1. CsGa7 (R-3m): r2SCAN mean atomic volume 23.0 A^3/atom [observed: volume 22.97 Å³/atom (diffraction)]
2. tetragonal MoPd₂NiGe₂ (P-4m2), biaxial ε∥ = -0.8%, (100) plane: MACE-MPA-0 (machine-learned potential) mean atomic volume 15.0 A^3/atom
3. wurtzite GaAs (P6₃mc), under uniaxial strain of -0.75% in the [11-20] direction: GFN1-xTB (tight binding) mean atomic volume 24.0 A^3/atom [observed: unstrained GaAs (F-43m): volume 22.59 Å³/atom (diffraction)]
4. orthorhombic RuCoIrPtSi₈ (Pmm2), biaxial ε∥ = -2.4%, (001) plane: PET-OMat-S (machine-learned potential) mean atomic volume 14.7 A^3/atom
5. monoclinic PtNiGeSi (Pm): PBEsol mean atomic volume 14.0 A^3/atom
6. tetragonal CuPt (P4/mmm): SevenNet-l3i5 (machine-learned potential) mean atomic volume 13.8 A^3/atom
7. rhombohedral SrMgSe₂ (R-3m), biaxial ε∥ = -1.5%, (0001) plane: PET-OMat-S+D3(BJ) (machine-learned potential) mean atomic volume 24.2 A^3/atom
8. cubic WO₃ (Pm-3m), under uniaxial strain of -1% in the [110] direction: PBEsol mean atomic volume 13.7 A^3/atom [observed: unstrained WO3 (P21/c): volume 13.22 Å³/atom (diffraction)]
9. orthorhombic TiMoCSn (Pmm2): LDA mean atomic volume 16.9 A^3/atom
10. trigonal InGaNSb (P3m1), biaxial ε∥ = -0.5%, (0001) plane: PBEsol mean atomic volume 21.3 A^3/atom
11. tetragonal PtGeSi (I-4m2): MACE-MPA-0 (machine-learned potential) mean atomic volume 17.2 A^3/atom
12. SnBi2Te4 (I-4m2): rev-vdW-DF2 mean atomic volume 36.6 A^3/atom
13. orthorhombic HfZrSi₂O₈ (Amm2), 6 GPa: PBE+D3(BJ) mean atomic volume 10.1 A^3/atom
14. orthorhombic Na₂LiS₃ (Amm2): PBE mean atomic volume 21.1 A^3/atom
15. tetragonal TlPbClI₂ (P4/mmm), 1.5 GPa: PBEsol mean atomic volume 39.9 A^3/atom
16. rhombohedral Ge₃Si₅C₅Sn₃ (R3m), biaxial ε∥ = +3%, (0001) plane: PET-OMat-S (machine-learned potential) mean atomic volume 17.4 A^3/atom
17. InAlSb2 (P3m1): PET-OMat-S (machine-learned potential) mean atomic volume 33.3 A^3/atom
18. orthorhombic TiNiSi₂ (Pmn2₁): MACE-MPA-0 (machine-learned potential) mean atomic volume 12.9 A^3/atom
19. orthorhombic RuW₂NbO₈ (Cmmm), under uniaxial strain of +4.5% in the [001] direction: PET-OMAD-S (machine-learned potential) mean atomic volume 11.2 A^3/atom
20. Pt2PdGe2 (Amm2), at 2.5 GPa: SevenNet-0 (machine-learned potential) mean atomic volume 16.2 A^3/atom
21. orthorhombic Fe₇Pt₈Mn (Cmmm): SevenNet-0 (machine-learned potential) mean atomic volume 14.0 A^3/atom
22. orthorhombic LaOH (Fddd), 9 GPa: PBE mean atomic volume 16.0 A^3/atom
23. tetragonal SnMgO₂ (P4mm): rev-vdW-DF2 mean atomic volume 18.0 A^3/atom
24. cubic PbTe (Fm-3m): PET-OMAD-S (machine-learned potential) mean atomic volume 33.4 A^3/atom [observed: volume 33.60 Å³/atom (diffraction)]